Simulation summary

Formula & Space group & System & Method & Remark & Result & lab value \\
\hline
ordered Nb3Te0.5Se0.5 & Pm-3, #200 & - & rSCAN & doubtful: it includes the strain energy of another functional's geometry & formation energy -0.2 eV per atom & - \\
NbTi4Ge3 & I4/mcm, #140 & (101)-oriented surface, 11.3-Å-thick slab & GGA-PBEsol & - & surface energy 2.0 J/m² & - \\
In3VO6 & R3, #146 & - & MACE-MPA-0 (machine-learned potential) & - & transverse speed of sound in a polycrystal 3.041 km/s; elastic Debye temperature 438.0 K & - \\
Hg2Cd2STe3 & Pmm2, #25 & neutral Cu in an interstitial position, 32-atom simulation cell & r²SCAN & - & calculated gap between filled and empty levels 0.000 eV & - \\
SnGeSi10 & P3m1, #156 & neutral Ge monovacancy, 48-site supercell, all Δμ = 0 relative to the elemental phases & HSE & doubtful: it includes the strain energy of another functional's geometry & formation energy 3.9 eV & - \\
Al2Ag2Y & P4/nmm, #129 & (110)-oriented surface, 4.2-Å-thick slab & r²SCAN & - & surface energy 1.3 J/m² & - \\
PdAu4In & - & (100) film, about 9 Å thick (on the ordered crystal's own axes), with Ni for the outermost Au & HSE & doubtful & density of states within about 0.2 eV of the Fermi level 0.399 states/eV per atom & - \\
1T-HfS2 & P-3m1, #164 & Er replacing Hf, on 1 of 9 sublattice sites & MGGAC & doubtful & calculated widest gap near the Fermi level 1.643 eV & undoped HfS2 (P-3m1): band gap 1.7 eV \\
AgTeF6 & Fm-3m, #225 & - & HSE & - & density of states within about 0.2 eV of the Fermi level 0.162 states/eV per atom & - \\
IrNiGe2 & Pmc21 & (110) surface, 9.1 Å film & HSE & - & density of states within about 0.2 eV of the Fermi level 0.318 states/eV per atom & - \\
Al3GaP2As2 & Amm2, #38 & - & LC-ωPBE & - & volume 21 Å³ per atom & - \\
TiTaW & P3m1 & (11-20) surface, 9.0 Å film & GGA-PBEsol & - & density of states within about 0.2 eV of the Fermi level 1.127 states/eV per atom & - \\